{"formula": "tetragonal lanthanum rhodium germanide (LaRh2Ge2)", "sg": "I4/mmm, no. 139", "xc": "DFT-r2SCAN", "calculated band-gap energy [eV]": 0.0}
{"formula": "K4B5N5F4", "sg": "Pc", "xc": "DFT-r2SCAN", "cell volume per atom [Å^3/atom]": 14}
{"formula": "orthorhombic bismuth selenobromide (BiSeBr)", "sg": "Pmn21, no. 31", "xc": "r²SCAN+D4", "energy gain from the polar distortion [meV per atom]": 9.6, "polarisation switching energy barrier Eb [meV per atom]": 9.6}
{"formula": "rhombohedral Li-Mg-Al-Sn compound Li5MgAlSn", "sg": "R3m, no. 160", "xc": "DFT-r2SCAN", "net spin moment [μ_B/atom]": 0.0}
{"formula": "LiCdBS3", "sg": "Cc", "xc": "DFT-r2SCAN", "cell volume per atom [Å^3/atom]": 20}
{"formula": "monoclinic sodium cadmium tin arsenide (Na2Cd3SnAs4)", "sg": "Cm, no. 8", "xc": "r²SCAN+rVV10", "−Re(ε)/Im(ε) at a wavelength of 633 nm": 0.00, "optical reflectance for 633 nm light [%]": 34, "daylight transmittance at a film thickness of 10 nm [%]": 45, "difference in %R between polarizations (λ = 633 nm) [points]": 2, "mean interband contribution to Im ε between 800 and 2500 nm": 2.7, "volume-normalized absorption cross-section of a small spherical particle in water, averaged over λ = 700–1350 nm [μm² per μm³]": 1.8}
{"formula": "SrCaTl6", "sg": "P4/mmm", "xc": "PBEsol, quasi-harmonic to first order", "mean linear thermal expansivity at 300 K calculated with the PBEsol functional [ppm/K]": 30.9, "mode-averaged Grüneisen parameter at 300 K calculated with the PBEsol functional": 2.26, "thermal pressure coefficient αK_T at 300 K (PBEsol) [MPa/K]": 3.35}
{"formula": "monoclinic cesium osmiamate (CsOsO3N)", "sg": "C2/m, no. 12", "xc": "DFT-r2SCAN", "cell volume per atom [Å^3/atom]": 21, "lab value": "CsOsO3N (Pnma): volume = 20.53 Å³/atom (diffraction)"}
{"formula": "cubic cerium magnesium rhodium germanide (Ce4MgRh6Ge6)", "sg": "Im-3m, no. 229", "xc": "DFT-r2SCAN", "E_f [eV per atom]": -0.9}
{"formula": "trigonal In4GeSiS4", "sg": "P3m1, no. 156", "xc": "DFT-HSE06", "cell volume per atom [Å^3/atom]": 28}
{"formula": "spinel magnesium scandium selenide", "xc": "DFT-r2SCAN", "net spin moment [μ_B/atom]": 0.0}
{"formula": "orthorhombic cesium platinum antimonide (Cs2PtSb2)", "sg": "Cmcm, no. 63", "xc": "r²SCAN+rVV10", "net spin moment [μ_B/atom]": 0.0}